Computed values

Within r²SCAN0, Na2CdGe2Se6 (Cc) (on the r2SCAN+rVV10 structure) is found to have a theoretical least direct gap of 3.35 eV.

Within BEEF-vdW, rocksalt AgBr (Fm-3m) is found to have an isotropic shear modulus of 8.38 GPa, an isotropic Young's modulus of 23.2 GPa, an isotropic Poisson's ratio of 0.384, an elastic constant C11 of 47.0 GPa, an elastic constant C12 of 26.4 GPa and an elastic constant C13 of 26.4 GPa. In experiments on AgBr (Fm-3m), the shear modulus is 8.7 GPa (treated as isotropic solid), the Young's modulus is 24.7 GPa, the Poisson's ratio is 0.399 (rock salt, single crystal, 300 K, Hill average of measured single-crystal constants, ultrasonic pulse), the C11 is 56.1 GPa (NaCl type, single crystal, 300 K) and the C12 is 33 GPa (rock-salt, single crystal, 300 K).

Within BLYP, Cs$_2$Hg$_3$S$_4$ (Ibam) is found to have a volume of 34.7 Å³/atom. When Cs2Hg3S4 (Ibam) is measured, the volume is 29.19 Å³/atom (293 K, diffraction).

Within LAK, Heusler HfNi$_2$Sn is found to have a lattice constant a of 6.314 Å. Experiment gives HfNi2Sn (Fm-3m) a = 6.237 Å (AlCu2Mn type, powder).

Within DFT-HSE06, chalcopyrite GaLiTe$_2$ (on the r2SCAN+rVV10 structure) is found to have a theoretical band gap of 2.50 eV. In the lab, it shows a band gap of 2.31 eV (chalcopyrite).

Within vdW-DF3-opt2, AsYb (Fm-3m) is found to have a bulk modulus of 63 GPa. Experimentally, it has a bulk modulus of 85 GPa (295 K, synchrotron powder X-ray diffraction under pressure).

C16 NiZr$_2$ was studied in r²SCAN+D3, where its longitudinal speed of sound equals 4.52 km/s, its transverse speed of sound equals 1.58 km/s and its Debye temperature equals 195 K. Measurements on it find a longitudinal speed of sound of 4.3 km/s (tetragonal CuAl2-type, 300 K, ultrasonic sound velocity), a transverse speed of sound of 1.801 km/s (tetragonal CuAl2-type, 300 K, ultrasonic sound velocity) and a Debye temperature of 216 K (CuAl2 type).

Within r²SCAN0, α-Bi$_2$Te$_3$ is found to have a bulk modulus of 21 GPa. Experiment gives it a bulk modulus of 28.1 GPa (powder, equation-of-state fit below 3.2 GPa).

Na$_2$O$_{12}$Se$_4$Zn$_3$ (C2/c) (on the r2SCAN structure) was studied in r²SCANh, where its theoretical band gap equals 4.89 eV.

Within DFT-PBE, c-N$_4$Zr$_3$ (I-43d) is found to have a volume of 11.2 Å³/atom. Experiment gives it a volume of 10.94 Å³/atom (diffraction).

Within PBE+D3, gaspéite (CNiO$_3$) (remark: D3 may have made this false) is found to have a volume of 9.0 Å³/atom. Experiment gives CNiO3 (R-3c) a volume of 9.05 Å³/atom (diffraction).

Ba5Ta4O15 (P-3m1) (on the r2SCAN structure) was studied in B3LYP, where its theoretical band gap equals 4.90 eV. Experimentally, it has a band gap of 3.98 eV (powder, UV-vis diffuse reflectance).

Na2Ti3O7 (P21/m) was studied in DFT (LDA), where its highest phonon at Γ with LO-TO splitting equals 958 cm⁻¹.

Within HSE06+D3, fluorite-type SrCl2 (Fm-3m) is found to have an electronic permittivity of 2.78. As measured, it has an electronic permittivity of 2.86 (Lorentz-oscillator analysis of infrared reflectivity).

cubic H$_2$Pr was studied in optB88-vdW, where its volume equals 14.2 Å³/atom. Measurements on it find a volume of 13.99 Å³/atom (diffraction).

NaS$_2$Yb (R-3m) was studied in r²SCANh (remark: in its own antiferromagnetic order), where its net moment equals 0.00 μB/atom. Experimentally, NaS2Yb (R-3m) has a saturation moment per atom of 0.4 μB (in a saturating field, in the basal plane, high-field magnetization).

huebnerite MnO$_4$W was studied in rVV10, where its bulk modulus equals 130 GPa. In the lab, MnO4W (P2/c) shows a bulk modulus of 131 GPa (single crystal, high-pressure single-crystal diffraction of Macavei and Schulz).

wolframite-type MgO$_4$W was studied in r²SCANh, where its lattice constant a equals 4.676 Å, its lattice constant b equals 5.670 Å, its lattice constant c equals 4.910 Å and its cell angle β equals 90.54 degrees. Experimentally, it has a = 4.689, b = 5.675, c = 4.928 Å (wolframite, powder x-ray diffraction, on the paper's own axes).

layered perovskite O$_4$RuSr$_2$ (I4/mmm) was studied in AM05, where its spin moment of Ru equals 0.16 μB.

hexagonal PbPt was studied in r²SCANh, where its volume equals 22.1 Å³/atom. In experiments on it, the volume is 21.49 Å³/atom (diffraction).

Al$_2$Fe$_3$O$_{12}$Si$_3$ (Ia-3d) was studied in rVV10, where its energy of formation equals -2.37 eV/atom. As measured, Al2Fe3O12Si3 (Ia-3d) has a formation enthalpy of -5264.7 kJ/mol, or -2.7282 eV/atom (almandine, 298 K).

CdI2-type Br$_2$Co (on the r2SCAN+U+rVV10 structure) was studied in r²SCAN+U+rVV10 with independent particles and r²SCAN+U+rVV10's gap, where its electronic permittivity equals 4.50.

Within BLYP, Cr$_2$O$_4$Zn (Fd-3m) is found to have an energy of formation of -2.01 eV/atom. In the lab, it shows a formation enthalpy of -1554 kJ/mol (298 K).

Within PBE0, CaP$_2$Zn$_2$ (P-3m1) is found to have a theoretical least direct gap of 2.51 eV.